First-principles data

We ran r²SCAN on cubic FrCl (francium chloride) in Pm-3m and found that its r2SCAN gap without the coupling is 5.45 eV. As measured, SiO2 (amorphous, fused silica) has a band gap of 9.0 eV (298 K). We ran r²SCAN on beta-tridymite silica and found that its r2SCAN gap without the coupling is 6.06 eV. When monoclinic RePbO4F in C2/m is calculated with r²SCAN, the r2SCAN gap without the coupling is 3.48 eV. When monoclinic K3SbO4 in P2/c is calculated with r²SCAN, the r2SCAN gap without the coupling is 2.68 eV. We ran r²SCAN on Li2AgAsO4 in I-42m and found that its r2SCAN gap without the coupling is 1.92 eV. When monoclinic KVO2(SeO4)·3H2O in P2_1 is calculated with r²SCAN, the r2SCAN gap without the coupling is 3.25 eV. We ran r²SCAN on orthorhombic YZr5Si5O24P in C222 and found that its r2SCAN gap without the coupling is 4.59 eV. We ran r²SCAN on tetragonal ordered Mg0.2Cd0.8O in I-4 and found that its r2SCAN gap without the coupling is 0.68 eV. When triclinic C10H13ClN4O3 in P-1 is calculated with r²SCAN, the r2SCAN gap without the coupling is 4.07 eV. We ran r²SCAN on rhombohedral HgAg2Cs2Cl6 in R-3m and found that its r2SCAN gap without the coupling is 1.37 eV. When monoclinic CuNaF4 in P2_1/c is calculated with r²SCAN, the r2SCAN gap without the coupling is 1.51 eV. We ran r²SCAN on monoclinic C3H4N4 in P2_1/c and found that its r2SCAN gap without the coupling is 2.36 eV. When orthorhombic TaY3O7 in Cmcm is calculated with r²SCAN, the r2SCAN gap without the coupling is 4.06 eV. When monoclinic Zn2CdCs2O4 in C2/m is calculated with r²SCAN, the r2SCAN gap without the coupling is 1.93 eV. When rhombohedral In2RbCsI8 in R-3 is calculated with r²SCAN, the r2SCAN gap without the coupling is 2.93 eV. When triclinic C2H12N2O7P2 in P-1 is calculated with r²SCAN, the r2SCAN gap without the coupling is 6.35 eV. We ran r²SCAN on wurtz-stannite CdLi2GeO4 and found that its r2SCAN gap without the coupling is 3.09 eV. When RbLa(NH2)4 in C2/c is calculated with r²SCAN, the r2SCAN gap without the coupling is 2.96 eV. When tetragonal RaHI in P4/nmm is calculated with r²SCAN, the r2SCAN gap without the coupling is 3.37 eV. We ran r²SCAN on triclinic CaMg5(CO3)(PO4)3(OH) in P-1 and found that its r2SCAN gap without the coupling is 6.02 eV. We ran r²SCAN on orthorhombic Bi2OSe2 in Ibam and found that its r2SCAN gap without the coupling is 1.34 eV. We ran r²SCAN on triclinic Na7Al(CO3)2(HCO3)2F4 in P-1 and found that its r2SCAN gap without the coupling is 5.77 eV. We ran r²SCAN on PbTcO4F in C2/m and found that its r2SCAN gap without the coupling is 2.57 eV. We ran r²SCAN on rhombohedral AcKO2 in R-3m and found that its r2SCAN gap without the coupling is 3.72 eV. We ran r²SCAN on orthorhombic CeBa3Se7 in Imm2 and found that its r2SCAN gap without the coupling is 1.04 eV. When Nb2SiTe4 (monoclinic layered, P21/c) is measured, the band gap is 0.39 eV (77 K, scanning tunnelling spectroscopy). When monoclinic Nb2SiTe4 in P2_1/c is calculated with r²SCAN, the r2SCAN gap without the coupling is 0.19 eV. Measurements on LaSF (P4/nmm) find a band gap of 2.8 eV (optical absorption edge). We ran r²SCAN on orthorhombic LaSF (lanthanum fluorosulfide) in Pnma and found that its r2SCAN gap without the coupling is 3.39 eV. When Ba3Sc2S6 in I4/mmm is calculated with r²SCAN, the r2SCAN gap without the coupling is 1.37 eV. We ran r²SCAN on AgInSnSe3 in Cmcm and found that its r2SCAN gap without the coupling is 0.79 eV. When C5H6BrClN4 in C2/c is calculated with r²SCAN, the r2SCAN gap without the coupling is 3.52 eV. We ran r²SCAN on orthorhombic CaCTeO5 in Pbca and found that its r2SCAN gap without the coupling is 4.48 eV. We ran r²SCAN on NaMgAl(SO4)3 in R3c and found that its r2SCAN gap without the coupling is 6.27 eV.